Simulation summary

formula & space group & case & theory & remark & result & measured \\
\hline
ThSi2-type BaGe2 & - & - & DFT (PBE) & - & atomic volume 28.7 Å³ per atom & volume = 27.93 Å³/atom (diffraction) \\
brown phase BaNd2CuO5 & - & - & r2SCAN meta-GGA & - & lattice parameter a 6.720 angstrom; c-axis length 5.824 angstrom & a = 6.703, c = 5.819 Å \\
Tl2Te & C2/c & - & BEEF-vdW & - & E_form -0.33 eV per atom & formation enthalpy = -19.2 kcal/mol, or -0.278 eV/atom (298 K) \\
brannerite-type MgV2O6 & C2/m & - & PET-OMATPES (a learned potential that was trained on r2SCAN), at its own relaxed structure and not DFT's & - & E_form -2.59 eV per atom & formation enthalpy = -2208.3 kJ/mol (298 K) \\
K2Mo2O7 & P-1 & - & DFT-LDA & of the electrons alone, at long wavelengths & refr. index 1.91; optical birefringence 0.271 & - \\
LaOs4Sb12 & Im-3 & - & revPBE+D3 & - & lattice parameter a 9.267 angstrom & a = 9.303 Å (filled skutterudite) \\
CuSe3Br & Pmna & - & r2SCAN+rVV10 & - & shear modulus (isotropic average) 13.6 GPa; isotropic Young's modulus 34.6 GPa; Poisson's ratio of a randomly oriented polycrystal 0.270; single-crystal elastic constant C11 80.5 GPa; single-crystal elastic constant C12 13.6 GPa; single-crystal elastic constant C13 24.8 GPa & - \\
cubic Laves phase GdAl2 & - & - & r2SCAN+D3 & - & atomic volume 20.1 Å³ per atom & - \\
Cu2ZnSnSe4 & I-42m & - & rVV10 & - & atomic volume 24.4 Å³ per atom & volume = 22.93 Å³/atom (diffraction) \\
GdPd3 & Pm-3m & - & DFT-LDA & in its own antiferromagnetic order & total magnetic moment per atom 0.00 μ_B/atom & saturation moment per atom = 1.75 μB (cubic AuCu3 type, 1.8 K, isothermal magnetisation) \\
Ni3Sn-type LaAl3 & - & - & PET-OMATPES (a learned potential that was trained on r2SCAN), at its own relaxed structure and not DFT's & - & E_form -0.48 eV per atom & formation enthalpy = -176 kJ/mol (powder, direct calorimetry) \\
CuAl2O4 & Fd-3m & - & vdW-DF2 & - & Cu spin moment 0.60 μ_B & - \\
cubic BAs & - & - & rev-vdW-DF2 & - & lattice parameter a 4.795 angstrom & a = 4.777 Å (cubic, 298 K) \\
phenakite (Be2SiO4) & - & - & r2SCAN0 & - & atomic volume 8.7 Å³ per atom & volume = 8.82 Å³/atom (diffraction) \\
211 MAX phase Ta2AlC & - & - & r2SCAN+D4 & - & single-crystal elastic constant C33 355 GPa; single-crystal elastic constant C44 164 GPa; single-crystal elastic constant C66 113 GPa & - \\
alpha-CsCl & - & - & vdW-DF3-opt2 & without LO-TO splitting & maximum zone-center phonon frequency (no LO-TO splitting) 104 cm-1 & CsCl (Pm-3m): highest zone-centre phonon = 101 cm⁻¹ (film, far-infrared transmission) \\
K4Nb6O17 & Pna21 & - & vdW-DF3-opt2 & - & atomic volume 15.5 Å³ per atom & volume = 15.55 Å³/atom (diffraction) \\
MnWO4 & P2/c & - & r2SCAN+rVV10 & - & atomic volume 11.3 Å³ per atom & volume = 11.50 Å³/atom (diffraction) \\
rock-salt AgCl & - & - & DFT-LDA & - & εs 11.6 & static permittivity = 12.3 (rock salt (B1), at 1 MHz) \\
K2Mn(SO4)2·2H2O & P-1 & - & r2SCANh & in its own antiferromagnetic order & total magnetic moment per atom 0.00 μ_B/atom & - \\
LaPdBi & F-43m & - & DFT (PBE) & - & incompressibility 70 GPa & - \\
half-Heusler HfCoSb & F-43m & - & DFT (PBE) & - & atomic volume 18.6 Å³ per atom & - \\
Bi12GeO20 & I23 & on the r2SCAN structure & DFT (PBEsol) & on the structure from r²SCAN & electronic part of the relative permittivity (εel) 6.29 & - \\
monoclinic Ga2S3 & - & - & revPBE & the highest polar mode's & TO(Γ) frequency 379 cm-1 & Ga2S3 (γ, F-43m): zone-centre TO phonon = 9.45 THz (298 K, infrared reflectivity) \\